With PBE0@PBE, we obtain for AuBr (P4_2/ncm) (-4.5% strain along [100], no Poisson relaxation) a calculated E_g^dir of 3.027 eV.
With PET-OMAD-S (machine-learned potential), we obtain for Ga3AsSb2 (P3m1) a cell volume per atom of 26.6 Å³ per atom.
Calculations on MnRhCd2 (Fm-3m) (at 6 GPa) with LDA (VWN) yield a net magnetization of 0.88 μB per atom.
With DFT-LDA, we obtain for PdPb2 (I4/mcm) (-0.5% equibiaxial strain in (001)) a calculated energy band gap of 0.00 eV. When unstrained PdPb2 (I4/mcm) is measured, the band gap is 0 eV (a metal, no gap).
Calculations on La2CoSnO6 (Fm-3m) (at 2.5 GPa) with DFT-LDA yield a net magnetization of 0.00 μB per atom.
Calculations on Al3PAsSb (P3m1) (-2% axial strain in the [11-20] direction) with GGA-PBE yield a calculated energy band gap of 0.35 eV.
With GGA-PBEsol, we obtain for a two-dimensional (2D) nanosheet of InGaTe2 (remark: doubtful) an electron affinity χ of 4.04 eV.
Calculations on AlBN2 (R3m) with PET-OMat-S (machine-learned potential) yield a lowest Γ-point phonon frequency excluding acoustic modes (imaginary reported as negative) of 308.4 cm⁻¹.
Calculations on Hg3S2Se (P3m1) with PET-OMat-S (machine-learned potential) yield a lowest Γ-point phonon frequency excluding acoustic modes (imaginary reported as negative) of 22.52 cm⁻¹.
Calculations on GeSi2O6 (C222) with GLLB-SC yield a calculated E_g^dir of 8.099 eV.
With vdW-DF2, we obtain for Sn4S3Se2Te3 (Pm) (remark: doubtful: it includes the strain energy of another functional's geometry) a ΔH_f of -0.13 eV/atom.
Calculations on ZnMn2O4 (Imma) (+1% equibiaxial strain in (001)) with DFT-LDA yield a net magnetization of 0.29 μB per atom.